Benchmark for Cr2B3 (Cmcm)

Density: expt.: 5.6 g/cm³ (orthorhombic) | calculated: r²SCAN 5.69 g/cm³; GGA-PBEsol 5.93 g/cm³; GGA-PBE 5.78 g/cm³; LDA 6.07 g/cm³
Volume: expt.: 8.10 Å³/atom (diffraction) | calculated: SevenNet-l3i5 (machine-learned potential) 7.865 Å³/atom; optB86b-vdW 7.809 Å³/atom; BEEF-vdW 7.839 Å³/atom; r²SCAN 7.96 Å³/atom; PET-OMat-S (machine-learned potential) 7.876 Å³/atom; HSE06 7.582 Å³/atom; GGA-PBE 7.84 Å³/atom; LDA 7.47 Å³/atom; GGA-PBEsol 7.65 Å³/atom; r2SCAN+rVV10 7.685 Å³/atom; MACE-MPA-0 (machine-learned potential) 7.78 Å³/atom